PBEsol+D3 gives the (110) surface of ZnO (F-43m) (8.1 Å film) an electron affinity (EA) of 4.36 eV. In the lab, ZnO (P63mc) shows an electron affinity of 4.3 eV (quoted as conduction band energy). DFT (r2SCAN) gives the (11-20) surface of CdBe4S3Se2 (R3m) (7.2 Å film) an electron affinity (EA) of 3.12 eV. DFT (PBE) gives Bi-site As in a sheet of BiI2LaO2 (site fraction 1/4) (remark: doubtful) an electron affinity (EA) of 4.19 eV. DFT (PBEsol) gives the (100) surface of GaAlN2 (Pmn21) (4.7 Å film) an electron affinity (EA) of 3.88 eV. DFT-LDA predicts that a nanosheet of 1T-PtSe2 (P-3m1) (number of layers: 1) has an electron affinity (EA) of 4.61 eV. DFT (r2SCAN) gives a thin film exposing the (110) face of AsIn (roughly 9 Å in thickness, outermost As sites occupied by Sb) an electron affinity (EA) of 3.74 eV. HSE06@PBE gives the (010) surface plane of Ca2O4Pb (Pbam) (slab thickness = 19.8 Å) an electron affinity (EA) of 3.50 eV. DFT (PBE) predicts that the (100) surface of TaNbO5 (Pmn21) (9.6 Å film) has an electron affinity (EA) of 4.08 eV. hybrid DFT (HSE06) gives the (110) surface plane of anatase O2Ti (I4_1/amd) (slab thickness = 6.7 Å) an electron affinity (EA) of 3.83 eV. Measurements on O2Ti (anatase, I41/amd) find an electron affinity of 4.2 eV. PBE+D3(BJ) predicts that a sheet of MgAl2H8 has an electron affinity (EA) of 3.15 eV. DFT (PBE) gives the (100) surface of B3Al2As5 (C2) (12.4 Å film) an electron affinity (EA) of 3.72 eV. DFT (PBE) predicts that a nanosheet of PbSe (Cmcm) (4-layer stack) has an electron affinity (EA) of 3.37 eV. Experimentally, PbSe (Fm-3m) has an electron affinity of 4.2 eV. DFT (r2SCAN) predicts that the (010) surface plane of GeSb2SnTe5 (Cm) (slab thickness = 6.2 Å) has an electron affinity (EA) of 3.67 eV. hybrid DFT (HSE06) predicts that the (110) surface plane of zinc-blende SZn (F-43m) (slab thickness = 11.4 Å) has an electron affinity (EA) of 3.11 eV. As measured, it has an electron affinity of 3.8 eV ((110) face, photoemission ionisation energy minus band gap). DFT-LDA predicts that the (101) surface plane of O2Zr (P4_2/nmc) (slab thickness = 11.8 Å) has an electron affinity (EA) of 3.43 eV. Experiment gives O2Zr (phase not stated) an electron affinity of 2.5 eV. DFT (PBEsol) gives the (010) surface plane of Al2As3In2P (Cm) (slab thickness = 6.2 Å) an electron affinity (EA) of 4.86 eV.